First-principles data

| Formula | Symmetry | Case | measured | Functional | Remark | Result |
|---|---|---|---|---|---|---|
| monoclinic Fe2 Ga1 Pt2 | C2/m | - | - | r2SCAN | - | volume 14.0 Å³ per atom |
| tetragonal Ag1 In1 Sn2 | P4/mmm | applied [100]–[001] shear of +2.25% | - | HSE06 | - | density of states within about 0.2 eV of the Fermi level 0.326 states/eV per atom; mean Fermi velocity 10.36 10⁵ m/s; energy relative to the unstrained cell 0.696 meV/atom; shear stress 0.312 GPa |
| orthorhombic As1 Cs1 Mg2 Na1 Sb1 | Imm2 | - | - | r2SCAN | - | mean electron effective mass 0.18 electron masses |
| Mg5SSeTe3 | R3m | - | - | PBEsol | - | bulk modulus 41 GPa |
| tetragonal Ir2 Si2 Sr1 | I4/mmm | - | - | TPSS | - | volume 17.7 Å³ per atom |
| monoclinic Cd1 Cu2 Se3 Sn1 Te1 | Cm | - | - | BEEF-vdW | - | lowest optical phonon at the zone centre (negative if imaginary) 43.65 cm⁻¹ |
| orthorhombic LaTaO4 | - | ε_[010] = +1%, uniaxial | unstrained LaTaO4 (monoclinic P21/c): static permittivity = 21.2 (ceramic, 300 K, infrared reflectivity fit) | r2SCAN | - | static dielectric constant 48.2 |
| rhombohedral S2 Se2 Te1 Zn5 | R3m | - | - | Stillinger-Weber (force field) | - | elastic constant C44 31.27 GPa; Poisson's ratio (Hill average) 0.324; longitudinal speed of sound in a polycrystal 5.346 km/s; transverse speed of sound in a polycrystal 2.731 km/s; elastic Debye temperature 320.1 K |
| orthorhombic Nb1 Pd2 | Fmmm | - | - | PET-MAD-S 1.6 (machine-learned potential) | - | volume 15.9 Å³ per atom |
| HgMgZnS3 | Cm | - | - | HSE06 | - | formation energy -0.91 eV per atom |
| orthorhombic As1 Mg2 N3 | Cmc21 | - | - | PBEsol+D3(BJ) | doubtful: it includes the strain energy of another functional's geometry | formation energy -0.63 eV per atom |
| Zn2Ga2O5 | R3m | - | - | DD-r2SCANH | - | calculated smallest direct gap 4.030 eV |
| LiNbO3-type MgTiO3 | R3c | - | MgTiO3 (geikielite, R-3): band gap = 3.7 eV | DD-r2SCANH | - | calculated band gap 5.59 eV |
| tetragonal Br1 O1 Y1 | P4/nmm | - | a = 3.838, c = 8.241 Å | r2SCAN | - | density 4.849 g/cm³; mean distance to the nearest neighbour 2.544 Å; lattice constant a 3.840 Å; lattice constant c 8.584 Å; mean distance from the Y site to its 4 nearest neighbours 2.226 Å |
| 2H-WS2 | P63/mmc | applied [11-20]–[0001] shear of +3.38% | - | r2SCAN+D3(BJ) | - | lowest optical phonon at the zone centre (negative if imaginary) 22.91 cm⁻¹ |
| hexagonal Ba1 O1 Se1 Zn1 | P63mc | in the unit cell of BaZnOS | - | GW (G0W0@HSE06) | - | calculated smallest direct gap 4.073 eV |